Computed values

Within DFT-PBE, rutile SnO₂ is found to have an average volume per atom of 12.6 Å³/atom. When it is measured, the volume is 11.91 Å³/atom (diffraction).

NiAl (R3̄m) was studied in DFT-PBEsol, where its average volume per atom equals 11.7 Å³/atom. In experiments on NiAl (Pm-3m), the volume is 11.96 Å³/atom (diffraction).